DFT results

Within MACE-MPA-0 (machine-learned potential), Zn2Cd3Mg3O8 in Pmm2 (+1.5% biaxial strain in the (001) plane) is found to have a volume per atom of 11.5 Å3/atom.
Within DFT-PBE, FeNi3 in I4/mmm (+0.75% uniaxial strain along [110]) is found to have a volume per atom of 11.1 Å3/atom. Experimentally, unstrained FeNi3 (Pm-3m) has a volume of 11.14 Å³/atom (diffraction).
Within DFT-PBE, In3P2As in P3m1 is found to have a volume per atom of 27.5 Å3/atom.
B5N2As3 in Imm2 (at 8 GPa) was studied in GFN1-xTB (tight binding), where its volume per atom equals 9.7 Å3/atom.
Mo5HfN6 in P-6m2 was studied in DFT-PBEsol, where its volume per atom equals 10.1 Å3/atom.
Within optB88-vdW, NbZrN2 in P-6m2 (-0.5% biaxial strain in the (0001) plane) is found to have a volume per atom of 11.4 Å3/atom.
Within MACE-MPA-0 (machine-learned potential), SnHfSr2O6 in P4/mmm (at 2.5 GPa) is found to have a volume per atom of 13.8 Å3/atom.
AlV2Nb2B3 in P63/mmc was studied in DFT-PBE, where its volume per atom equals 12.7 Å3/atom.
Within SevenNet-l3i5 (machine-learned potential), Zn2NaKF6 in Fm-3m (-1.5% uniaxial strain along [001]) is found to have a volume per atom of 13.6 Å3/atom.
Within LAK, TiZr2HfSi4 in Pmm2 is found to have a volume per atom of 17.6 Å3/atom.
Al2Cu9Ru in P-3m1 (at 7.5 GPa) was studied in SevenNet-0 (machine-learned potential), where its volume per atom equals 11.9 Å3/atom.
Within PET-OMAD-S (machine-learned potential), aluminum antimonide (AlSb) in F-43m (+2.4% biaxial strain in the (111) plane) is found to have a volume per atom of 30.2 Å3/atom. In the lab, unstrained AlSb (F-43m) shows a volume of 28.86 Å³/atom (diffraction).
PdAg2P2O7 in C2/c was studied in DFT-PBE, where its volume per atom equals 14.4 Å3/atom. Experimentally, it has a volume of 13.71 Å³/atom (293 K, diffraction).
BaMgTi2O6 in R3m was studied in DFT-PBEsol, where its volume per atom equals 12.3 Å3/atom.
Si2GeN4 in P21/m (-2% uniaxial strain along [010]) was studied in PET-OMAD-S+D3(BJ) (machine-learned potential), where its volume per atom equals 10.8 Å3/atom.
Within SevenNet-0 (machine-learned potential), Co2CuTa in P4/mmm (remark: doubtful: it relaxed to a cell whose proportions differ from the given one's by over 8%) is found to have a volume per atom of 12.4 Å3/atom.
Zn2HgMgO4 in Pm was studied in DFT-PBEsol, where its volume per atom equals 13.1 Å3/atom.
Within PBE+D3(BJ), Ga4Se3S in P3m1 (+1% biaxial strain in the (0001) plane) is found to have a volume per atom of 24.1 Å3/atom.
Within MACE-MPA-0+D3(BJ) (machine-learned potential), BaSrHfTiO6 in Pmmm is found to have a volume per atom of 13.4 Å3/atom.
Within DFT (r2SCAN), V3Ti3C4 in P3m1 (remark: doubtful) is found to have a volume per atom of 11.4 Å3/atom.
Within PET-OMAD-S (machine-learned potential), Mo4W2TaTi in P4/mmm (+1.5% biaxial strain in the (001) plane) is found to have a volume per atom of 15.9 Å3/atom.
Within DFT (r2SCAN), β-zinc pyrovanadate is found to have a volume per atom of 12.1 Å3/atom. In the lab, it shows a volume of 12.71 Å³/atom (diffraction).
InSc2N3 in P4/mmm (+3% uniaxial strain along [001]) was studied in MACE-MPA-0 (machine-learned potential), where its volume per atom equals 12.2 Å3/atom.
Within GFN1-xTB (tight binding), SnSi5 in P21/m is found to have a volume per atom of 23.3 Å3/atom.